Simulation summary

Calculations on A15 Mo$_{3}$Ga with PET-OMat-S (machine-learned potential) yield a formation energy from the elements of -0.14 eV per atom. When it is measured, the formation enthalpy is -66.4 kJ/mol (powder, high-temperature direct synthesis calorimetry).

With DFT-PBEsol, we obtain for Co$_{3}$NiGeSi$_{3}$ (R3) a N(E) within ~0.2 eV of E$_{F}$ of 0.391 states/eV per atom.

With RPBE+SOC, we obtain for a freestanding sheet of GeSb$_{2}$Se$_{4}$ (remark: doubtful) an E$_{vac}$ − E$_{F}$ of 4.84 eV.

With DFT-PBE, we obtain for a freestanding sheet of GaHO$_{2}$ an ionization potential of 5.86 eV.

With RPBE, we obtain for Sc$_{3}$GaC (Pm-3m) a VRH shear modulus G of 82.40 GPa, an E$_{Hill}$ of 191.2 GPa, a C$_{11}$ of 212.1 GPa, a C$_{12}$ of 34.56 GPa, a C$_{44}$ of 78.42 GPa and a ν (Hill average) of 0.160.

With DFT (LDA), we obtain for ZrTiSi$_{2}$ (P2$_{1}$/m) a N(E) within ~0.2 eV of E$_{F}$ of 0.300 states/eV per atom.

Calculations on Cd2SSe (P3m1) (-1% biaxial strain in the (0001) plane) with DFT-PBEsol yield a calculated energy band gap of 0.47 eV.

With DFT (LDA), we obtain for HfTaSe4 (P2/m) a N(E) within ~0.2 eV of E$_{F}$ of 0.363 states/eV per atom.

Calculations on demicheleite-(Br) (bismuth sulfide bromide) with PBE+D3(BJ) yield a hole effective mass (harmonic mean over directions) of 0.906 mₑ.

Calculations on Ba$_{2}$ZrSnO$_{6}$ (P4/mmm) with rigid-ion Morse (force field) yield an atomic volume of 14.4 A^3/atom.

Calculations on CoAgCu$_{2}$ (Cmmm) with LDA (VWN) yield a net magnetic moment μ of 0.37 μ_B/atom.

With SCAN, we obtain for face-centered cubic metallic lithium a N(E) within ~0.2 eV of E$_{F}$ of 0.470 states/eV per atom and a mean carrier speed at the Fermi energy of 8.493 10⁵ m/s.

Calculations on FeNiN (P4/mmm) with DFT-PBE yield a length of lattice vector a of 2.805 Å, a cell parameter along the c axis of 3.724 Å, a volumetric mass density of 7.284 g/cm3, a mean nearest-neighbour distance of 1.902 Å, a shortest Ni–neighbor distance in the first coordination shell of 1.862 Å and a maximum first-shell Ni–neighbour separation r$_{max}$ of 1.862 Å. Experiment gives FeNiN (P4/mmm) a = 2.83, c = 3.713 Å (filled-up AuCu I type (tP3)).

With MS2, we obtain for Ga$_{3}$AsSb$_{2}$ (P3m1) ((0001) biaxial strain, ε = +2%) a N(E) within ~0.2 eV of E$_{F}$ of 0.028 states/eV per atom.

Calculations on hcp iridium (P6$_{3}$/mmc) with DFT-PBE yield a volumetric mass density of 21.88 g/cm3, a mean nearest-neighbour distance of 2.735 Å, a length of lattice vector a of 2.750 Å, a cell parameter along the c axis of 4.455 Å and a minimum distance from Ir to any other atom of 2.735 Å. In the lab, Ir (native iridium, Fm-3m) shows a density of 22.65 g/cm³.

Calculations on HfGeO$_{4}$ (hafnium germanate) (Cmmm) (using the HfSnO$_{4}$ cell parameters) with DFT-PBE yield a lowest zone-center optical phonon frequency (negative if imaginary) of 93.44 cm-1.

Calculations on FeCo$_{3}$ (Cmmm) ((001) biaxial strain, ε = -2.4%) with revTPSS yield a net magnetic moment μ of 1.85 μ_B/atom.

With PBE+D3(BJ), we obtain for Cd2ZnTe3 (I-4m2) an atomic volume of 32.3 A^3/atom.

Calculations on ScInN$_{2}$ (P-4m2) with DFT-PBE yield a VRH shear modulus G of 44.88 GPa, an E$_{Hill}$ of 120.8 GPa, a C$_{11}$ of 219.6 GPa, a C$_{12}$ of 65.94 GPa and a C$_{13}$ of 111.2 GPa.

Calculations on NbW2MoSi8 (Cmmm) with DFT-PBE (remark: doubtful: the average over energy may be far from the value at the Fermi level itself, and can even change the other way) yield a N(E) within ~0.4 eV of E$_{F}$ of 0.232 states/eV per atom.

With DFT-PBEsol, we obtain for MgZn$_{5}$O$_{6}$ (Cm) ((001) biaxial strain, ε = -2.25%) a calculated energy band gap of 1.22 eV.

With DFT (LDA), we obtain for FeSi (iron monosilicide) (Fm-3m) (remark: not the ground state) a net magnetic moment μ of 0.52 μ_B/atom. When FeSi (phase not stated) is measured, the saturation moment per atom is 0.1 μB (5 K, disordered alloy, per Fe atom, magnetisation measurements).

Calculations on TaS2 (R-3m) with PBE+D3(BJ) yield a length of lattice vector a of 3.329 Å, a cell parameter along the c axis of 17.83 Å, a volumetric mass density of 7.136 g/cm3 and a mean nearest-neighbour distance of 2.466 Å. Measurements on TaS2 (trigonal) find a density of 7.16 g/cm³ (powder, x-ray diffraction).

With DFT-PBE, we obtain for EuSnNSb (P3m1) (remark: doubtful) a N(E) within ~0.2 eV of E$_{F}$ of 0.532 states/eV per atom and a spin polarization near E$_{F}$ of 25.92 %.

Calculations on HfNb5N6 (P-6m2) with DFT-PBEsol yield a N(E) within ~0.4 eV of E$_{F}$ of 0.242 states/eV per atom.

Calculations on CuZnSe2 (R3m) (-2% biaxial strain in the (0001) plane) with DFT-r2SCAN yield an ε$_{⊥}$ (normal to the (0001) plane) of 1.726 %.

With PW91, we obtain for Ru$_{6}$Ir (P-3m1) (external pressure of 1.5 GPa) a N(E) within ~0.4 eV of E$_{F}$ of 0.886 states/eV per atom.

Calculations on SrBaZr$_{2}$O$_{6}$ (Pmm2) with MACE-MPA-0+D3(BJ) (machine-learned potential) yield an atomic volume of 14.9 A^3/atom.

Calculations on a freestanding sheet of Ti$_{2}$SSe$_{3}$ (uniaxial strain ε$_{yy}$ = -0.75%, y in-plane and ⊥ shortest lattice vector) with DFT-PBEsol yield an E$_{vac}$ − E$_{F}$ of 5.36 eV.

Calculations on InGa$_{4}$AlN$_{6}$ (P3m1) with DFT-PBEsol yield an electron effective mass m* of 0.16 mₑ.

Calculations on 3R-MoSe2 (R3m) with rVV10 yield a lowest zone-center optical phonon frequency (negative if imaginary) of 157.8 cm-1.

With DFT-PBEsol, we obtain for bct tin (I4/mmm) a Θ$_{D}$ (elastic) of 114.4 K. Experimentally, Sn (white, I41/amd) has a Debye temperature of 195 K (calorimetric, low-temperature limit).